According to PBEsol, orthorhombic ordered Ge0.5Si0.5O2 (Cmmm, orthorhombic) (uniaxially strained by +2% along [100], zero transverse strain) (remark: without LO-TO splitting) has an ω_max(Γ) of 852 cm⁻¹.
At the PBE level, trigonal CV2 (P-3m1, trigonal) (biaxially strained by +2.25% in the (0001) plane) (remark: without LO-TO splitting) shows an ω_max(Γ) of 651 cm⁻¹.
At the PBE level, BC2N (P2221) (-1.6% biaxial strain in the (010) plane) (remark: without LO-TO splitting) shows an ω_max(Γ) of 1256 cm⁻¹.
According to r2SCAN, B1 LiCl (biaxially strained by -1% in the (001) plane) (remark: doubtful; without LO-TO splitting) has an ω_max(Γ) of 293 cm⁻¹. Experimentally, LiCl (Fm-3m) has a highest zone-centre phonon of 201 cm⁻¹ (film, far-infrared transmission).
According to SevenNet-0+D3(BJ) (machine-learned potential), monoclinic Hf3S4Se2 (Cm, monoclinic) (remark: without LO-TO splitting) has an ω_max(Γ) of 323 cm⁻¹.
At the PBEsol level, epsilon-FeSi (P213, cubic) (remark: without LO-TO splitting) shows an ω_max(Γ) of 482 cm⁻¹. When it is measured, the highest zone-centre phonon is 436 cm⁻¹ (cubic B20, Raman scattering).
At the PBEsol level, cubic Li2CdPb (Fm-3m, cubic) (with the lattice vectors of Li2MgPb) (remark: without LO-TO splitting) shows an ω_max(Γ) of 291 cm⁻¹.
According to PET-OMAD-S (machine-learned potential), stannite Cu2CdSnSe4 (I-42m, tetragonal) (remark: without LO-TO splitting) has an ω_max(Γ) of 222 cm⁻¹.
According to PET-OMat-S (machine-learned potential), tetragonal Ir3PtNiSi5 (P4mm, tetragonal) (remark: without LO-TO splitting) has an ω_max(Γ) of 412 cm⁻¹.
According to SevenNet-0 (machine-learned potential), Li3Cu (Pm-3m) (remark: without LO-TO splitting) has an ω_max(Γ) of 369 cm⁻¹.
According to LDA, orthorhombic ordered Ge0.25Si0.75 (Pmn21, orthorhombic) (remark: without LO-TO splitting) has an ω_max(Γ) of 499 cm⁻¹. As measured, Ge0.25Si0.75 (diamond-type random alloy, Fd-3m) has a highest zone-centre phonon of 502 cm⁻¹ (film, 300 K, Raman scattering).
According to PBE+D3, Al2AsP (P3m1) (+3% biaxial strain in the (10-10) plane, other dimensions held) (remark: without LO-TO splitting) has an ω_max(Γ) of 387 cm⁻¹.
At the PBE level, orthorhombic Ba2SrTi3O9 (Pmm2, orthorhombic) (under uniaxial strain of -1% in the [010] direction) (remark: without LO-TO splitting) shows an ω_max(Γ) of 732 cm⁻¹.
According to EAM (force field), orthorhombic TaW7 (Cmmm, orthorhombic) (remark: without LO-TO splitting) has an ω_max(Γ) of 233 cm⁻¹.
According to PBEsol, trigonal SrPb2Si2 (P-3m1, trigonal) (remark: without LO-TO splitting) has an ω_max(Γ) of 233 cm⁻¹.
According to PBE, rhombohedral MgGeO3 (R-3, rhombohedral) (with the lattice vectors of MgSiO3) (remark: without LO-TO splitting) has an ω_max(Γ) of 767 cm⁻¹. Measurements on unstrained MgGeO3 (R-3) find a highest zone-centre phonon of 719 cm⁻¹ (powder, 293 K, Raman spectroscopy).
According to PET-OMat-S (machine-learned potential), orthorhombic La2InAl2Sb (Imm2, orthorhombic) (remark: without LO-TO splitting) has an ω_max(Γ) of 335 cm⁻¹.
According to SevenNet-l3i5 (machine-learned potential), orthorhombic BiNbO4 (Cmmm, orthorhombic) (remark: without LO-TO splitting) has an ω_max(Γ) of 708 cm⁻¹. Experimentally, BiNbO4 (Pnna) has a highest zone-centre phonon of 894 cm⁻¹ (powder, Raman scattering at room temperature).
At the LDA level, rutile SnO2 (P42/mnm) (remark: without LO-TO splitting) shows an ω_max(Γ) of 746 cm⁻¹. Measurements on it find a highest zone-centre phonon of 776 cm⁻¹ (rutile, B2g Raman).
At the PBE level, rhombohedral NaNO3 (R32, rhombohedral) (applied [1-100]–[0001] shear of +2.25%) (remark: without LO-TO splitting) shows an ω_max(Γ) of 1340 cm⁻¹. Experiment gives NaNO3 (R-3c) a highest zone-centre phonon of 1384 cm⁻¹ (powder, film, micro-Raman).
According to PBE, Hg6SSe4Te (P3m1) (remark: without LO-TO splitting) has an ω_max(Γ) of 229 cm⁻¹.
At the PET-MAD-S 1.6 (machine-learned potential) level, tetragonal ordered Sn0.5Ge0.25Si0.25 (P-4m2, tetragonal) (pressure: 4.5 GPa) (remark: without LO-TO splitting) shows an ω_max(Γ) of 359 cm⁻¹.
At the SevenNet-l3i5 (machine-learned potential) level, cubic NaAg2 (Fd-3m, cubic) (remark: without LO-TO splitting) shows an ω_max(Γ) of 183 cm⁻¹.
At the MACE-MPA-0 (machine-learned potential) level, CoCuSn8 (C222) (remark: without LO-TO splitting) shows an ω_max(Γ) of 176 cm⁻¹.
At the MACE-MPA-0+D3(BJ) (machine-learned potential) level, Ga2InAl2N5 (R3m) (remark: without LO-TO splitting) shows an ω_max(Γ) of 716 cm⁻¹.
According to PBEsol, L10 CuNi (P4/mmm) (+1% uniaxial strain along [100]) (remark: without LO-TO splitting) has an ω_max(Γ) of 289 cm⁻¹.
At the PBEsol level, KCdSb (P4/nmm) (+3% biaxial strain in the (001) plane, other dimensions held) (remark: without LO-TO splitting) shows an ω_max(Γ) of 136 cm⁻¹.
According to MACE-MPA-0 (machine-learned potential), trigonal ordered W0.125Mo0.875N (P3m1, trigonal) (remark: without LO-TO splitting) has an ω_max(Γ) of 660 cm⁻¹.
At the LDA level, rhombohedral Mg2SbBr (R3m, rhombohedral) (remark: without LO-TO splitting) shows an ω_max(Γ) of 296 cm⁻¹.
According to rVV10, NbW3Se8 (P-6m2) (+2% biaxial strain in the (0001) plane) (remark: without LO-TO splitting) has an ω_max(Γ) of 290 cm⁻¹.
At the r2SCAN level, tetragonal ordered In0.5Al0.5Sb (P-4m2, tetragonal) (pressure: 2 GPa) (remark: without LO-TO splitting) shows an ω_max(Γ) of 324 cm⁻¹.
At the LDA level, trigonal ordered In0.5Al0.5N (P3m1, trigonal) (remark: without LO-TO splitting) shows an ω_max(Γ) of 722 cm⁻¹.